DFT results

rhombohedral RbNa3Ag8 in R3m, rhombohedral
functional: linear response in r2SCAN
electron-phonon mass enhancement parameter λ at the r2SCAN level, after any spin-orbit coupling correction: 0.26

PdCrTiO6 in P42nm
functional: r2SCAN+U
total magnetic moment per atom: 0.22 Bohr magnetons per atom

LaYO3 in R3c
functional: DFT-r2SCAN
incompressibility: 124 GPa

rhombohedral Ti2CH in R-3m, rhombohedral
functional: DFT-r2SCAN
shear modulus of elasticity: 62 GPa
Young's modulus E: 165 GPa

orthorhombic Nd3As2Se in Immm, orthorhombic
functional: DFT-r2SCAN
cell volume per atom: 27.2 A^3/atom

CdIn4P4S in R3m, temperature: 300, grain: 20, mass of: Cd, mass: 65.4
functional: Boltzmann equation in r2SCAN+rVV10, with Cd's mass set to 65.4
κ_l,avg (T = 300 K, grain size 20 nm, BTE/r2SCAN, mass of one species altered): 3.50 W/m·K

tetragonal Zn5Se4S in I-4, tetragonal
functional: MPB, on r2SCAN+rVV10 with the gap of HSE06
short-wavelength limit of anomalous group-velocity dispersion in a waveguide: 731 nm

alpha-manganese monotelluride in P63/mmc, hexagonal
functional: DFT-r2SCAN
shear modulus of elasticity: 25 GPa
Young's modulus E: 65 GPa
expt.: MnTe (F-43m): Young's modulus 34 GPa (film, nanoindentation on the)

orthorhombic K2SiAs2 in Ibam, orthorhombic
functional: Boltzmann equation in the hybrid HSE06
ratio of coherences' conductivity κ_C to total lattice thermal conductivity at 300 K (Boltzmann equation, HSE06): 8.36 %
anisotropy factor κ_lat(max)/κ_lat(min) at T = 300 K from the BTE with the HSE06 hybrid functional: 3.26
lattice thermal conductivity along the least conductive direction at 300 K (BTE, HSE06): 0.77 W/m·K
phonon ⟨Γ/ω⟩ at 300 K (HSE06, BTE): 3.09 %
average lattice thermal conductivity at 300 K (HSE06): 1.4 W/m·K

rhombohedral Ca3Au4 (3-2-12) in R-3, rhombohedral
functional: r2SCAN+rVV10
remark: perhaps lowered by a distortion
surface energy: 0.91 J m⁻²

In5P3Te3 in Pmm2
functional: DFT-r2SCAN
total magnetic moment per atom: 0.00 Bohr magnetons per atom

GeS2 in P63mc
functional: optB86b-vdW
cell volume per atom: 19.8 A^3/atom
expt.: GeS2 (I-42d): volume 22.88 Å³/atom (diffraction)